Simulation summary

Compound & Symmetry & System & Method & Remark & Result & observed \\
\hline
chalcopyrite AgAlS₂ & I4̄2d & - & MACE-MPA-0+D3(BJ) (machine-learned potential) & - & volume per atom 21 Å³/atom & volume 20.80 Å³/atom (diffraction) \\
cubic Mn₂CoGe & F4̄3m & - & DFT-PBEsol & doubtful & volume per atom 11 Å³/atom & - \\
monoclinic NaZnI₃ & C2/m & - & r²SCAN+rVV10 & - & median ħω of optical transitions 6.811 eV & - \\
K2NiF4-type Ba₂SnO₄ & - & +2% [110] uniaxial strain & r²SCANh & - & calculated smallest direct gap 4.586 eV; median ħω of optical transitions 9.989 eV & - \\
trigonal MoSn₄S₈Se₂ & P3m1 & - & DFT (LDA) & - & density of electronic states g(E) within roughly 0.4 eV on either side of the Fermi level 0.208 states/eV per atom & - \\
LiO8 & Cm & - & DFT-PBEsol & - & volume per atom 10 Å³/atom & - \\
triclinic Ba₈Sn₃GeP₈ & P1 & (001) in-plane biaxial strain of -2.4%, no out-of-plane cell relaxation & DFT (r2SCAN) & - & ⟨d_NN⟩ 2.715 Å; shortest P nearest-neighbour distance 2.286 Å; maximum first-shell P–neighbour separation r_max 2.475 Å & - \\
rutile VO₂ & P4₂/mnm & - & r²SCAN+rVV10 & - & magnetization M 0.3 μB/atom & - \\